Calculated properties

rev-vdW-DF2 predicts that O3SnZn (R3c) ((0001) biaxial strain, ε∥ = -3.6%, ε⊥ = 0) has a theoretical lowest direct bandgap of 1.325 eV. When unstrained O3SnZn (R3c) is measured, the band gap is 3.4 eV.

optB88-vdW gives Ba2O6SnTi (Amm2) (uniaxial [100] strain of +0.8%) a theoretical lowest direct bandgap of 2.070 eV.

HSE06 predicts that Cl3Cs4P3 (Cm) has a theoretical lowest direct bandgap of 1.345 eV.

GW (G0W0 from PBEsol) predicts that MgZn2S2Se (P3m1) (-3% biaxial strain in the (0001) plane) has a theoretical lowest direct bandgap of 2.558 eV.

GW (G0W0 from PBE) predicts that HfO8Si2Sn (Immm) has a theoretical lowest direct bandgap of 4.602 eV.

PBEsol gives PdPtSe4 (P2_1/c) ([001] axis strained by +1.6%, remaining dimensions unchanged) (remark: doubtful: the gap is so narrow that the bands may be crossed or inverted) a theoretical lowest direct bandgap of 0.432 eV.

PBEsol predicts that InGaN2 (P3m1) (+2% biaxial strain in the (0001) plane, other dimensions held) has a theoretical lowest direct bandgap of 0.214 eV. In the lab, In0.5Ga0.5N (alloy, wurtzite, P63mc) shows a band gap of 1.75 eV (film, 295 K, optical absorption).

GLLB-SC gives Ga8Se5S3 (Cm) (-3.6% biaxial strain in the (100) plane) a theoretical lowest direct bandgap of 2.761 eV.

GFN1-xTB (tight binding) predicts that a 2D form of S2Ti has a theoretical lowest direct bandgap of 0.509 eV.

PBE0 predicts that GeBi4Te7 (P-3m1) (+6.75% shear strain between [1-100] and [0001]) (remark: doubtful: the step to a band edge, which was taken from another method's bands, may not hold here) has a theoretical lowest direct bandgap of 1.195 eV. When unstrained GeBi4Te7 (P-3m1) is measured, the band gap is 0.21 eV (powder, temperature dependence of resistivity in the intrinsic region).

PBE0 gives CdO5Sn2 (Cmcm) a theoretical lowest direct bandgap of 2.644 eV.

GW (G0W0 from PBE) gives SnO2 (P42/nmc) a theoretical lowest direct bandgap of 2.097 eV. Experimentally, SnO2 (tetragonal, P42/mnm) has a band gap of 3.6 eV.